Sc5InN6 (space group P-3m1), neutral In-on-Sc antisite (In_Sc) (site 1 of 3), 36-atom cell / DFT-PBEsol / calculated maximum bandgap in the neighbourhood of the Fermi energy: 0.418 eV / calculated energy gap between occupied and unoccupied states: 0.418 eV
MgLa2TiO6 (space group P21/c), (010) surface, 11.1 Å film / DFT-PBEsol / E_vac − E_VBM: 5.8 eV
GaAl2N3 (space group P3m1), neutral vacant N site (Va_N) (next to 1 Al and 3 Ga), 24-atom cell, from the pure elements / PBE+D3(BJ) (remark: doubtful: it includes the strain energy of another functional's geometry) / ΔEf: 3.7 eV
iron(III) oxide (space group R-3c) / DFT-PBEsol / volume: 8 Å³/atom; vs lab value: Fe2O3 (C2/c): volume 10.07 Å³/atom (293 K, diffraction)
TiAgAl2 (space group P4/mmm) / PET-OMAD-S (machine-learned potential) / VRH shear modulus G: 52.04 GPa / Young's modulus E in the Hill approximation: 134.1 GPa / elastic constant C11: 183.7 GPa / elastic constant C12: 48.61 GPa / elastic constant C13: 88.88 GPa / elastic constant C33: 132.7 GPa
Pd12InPb3 (space group Im-3m) / DFT (LDA) / energy of mixing ΔE_mix (reference states: Pd3In and Pd3Pb, both in space group Pm-3m): 2.267 meV atom⁻¹
CdCl2-type cobalt(II) chloride, nanosheet, 1 layer / WC / E_vac − E_VBM: 6.2 eV
GaBP2 (space group R3m) / DFT-PBEsol / elastic constant C13: 50.01 GPa / elastic constant C33: 281.4 GPa / elastic constant C44: 73.85 GPa / Poisson's ratio νH in the Hill approximation: 0.208 / hardness (Vickers, empirical estimate): 12.23 GPa / aggregate compressional wave velocity VP: 7.616 km s⁻¹
C49-titanium disilicide(001) surface, 5.4 Å film / DFT (LDA) (remark: doubtful: it includes the strain energy of another functional's geometry) / specific surface energy: 2.1 J m⁻²
Sn4S5Se3 (space group R3m), neutral S-on-Se antisite, 24-atom cell / DFT-r2SCAN / mean outward displacement of first-shell atoms from the defect site: -0.013 Å / largest atomic shift in the host crystal: 0.031 Å
MnC2O6 (space group P21/c), nanosheet, 2 layers / PBE+D3(BJ) / net spin moment: 0.3 μ_B/atom
rhombohedral phosphorus / r2SCAN+D3(BJ) (remark: doubtful: differences from other cells or methods may come from unequal k-meshes, smearings or other settings) / VRH shear modulus G: 72.97 GPa / Young's modulus E in the Hill approximation: 161.5 GPa / elastic constant C11: 210.3 GPa / elastic constant C12: 63.17 GPa / elastic constant C13: 19.72 GPa / elastic constant C33: 77.96 GPa; vs lab value: P (white, I-43m): shear modulus 1.77 GPa, Young's modulus 4.61 GPa